Crystal	Space group	measured	Theory	Volume [Å3/atom]
Ba2In2Se5	Pbca	volume 30.57 Å³/atom (diffraction)	revPBE	34
weissbergite (TlSbS2)	P-1	volume 26.66 Å³/atom (diffraction)	rev-vdW-DF2	27
CeRh3	Pm-3m	volume 16.28 Å³/atom (diffraction)	rev-vdW-DF2	16
Nb5Si3	I4/mcm	volume 16.03 Å³/atom (diffraction)	RPBE	16
CrF2	P2_1/c	volume 12.96 Å³/atom (diffraction)	PET-OMATPES (a learned potential that was trained on r2SCAN), at its own relaxed structure and not DFT's	13
Ba3ThSe7	Imm2	-	r2SCAN+rVV10	32
LuAu2	I4/mmm	-	HSE	20
YNi2B2C	I4/mmm	-	r2SCAN, at 300 K with vibrations	11
Mg2Cu	Fddd	volume 18.22 Å³/atom (diffraction)	MACE-MPA-0 (a learned potential that was trained on PBE), at its own relaxed structure and not DFT's	18
OsO4	C2/c	OsO4 (C2): volume 16.43 Å³/atom (diffraction)	HSE	20
antifluorite K2Se	Fm-3m	volume 37.69 Å³/atom (diffraction)	HSE	38
Cu12Sb4S13 tetrahedrite	-	volume 19.00 Å³/atom (295 K, diffraction)	GGA-PBEsol	18
2-MnP4	P-1	volume 14.61 Å³/atom (diffraction)	r2SCAN+D4	14
polydymite (Ni3S4)	-	volume 15.10 Å³/atom (diffraction)	r2SCAN+rVV10	15
AlB2-type MnB2	P6/mmm	volume 7.93 Å³/atom (diffraction)	r2SCAN+rVV10	8
spinel MnV2O4	-	volume 11.04 Å³/atom (diffraction)	RPBE	11
IrS2	Pnma	volume 16.54 Å³/atom (diffraction)	revPBE+D3	16
La3LuSe6	Pnnm	volume 26.68 Å³/atom (193 K, diffraction)	SCAN	27
Rb2Zn3(SeO3)4	P2_1/c	volume 17.32 Å³/atom (293 K, diffraction)	optB88-vdW	17
cubic ScF3	-	volume 16.15 Å³/atom (300 K, diffraction)	r2SCAN+D4	16
1T-ZrS2	-	-	MACE-MPA-0 (a learned potential that was trained on PBE), at its own relaxed structure and not DFT's	25
langbeinite Tl2Cd2(SO4)3	-	volume 14.89 Å³/atom (295 K, diffraction)	LDA	14
rutile FeF2	P4_2/mnm	volume 12.16 Å³/atom (diffraction)	revPBE	13
K2NiF4-type Ba2ZrS4	-	-	vdW-DF3-opt2	27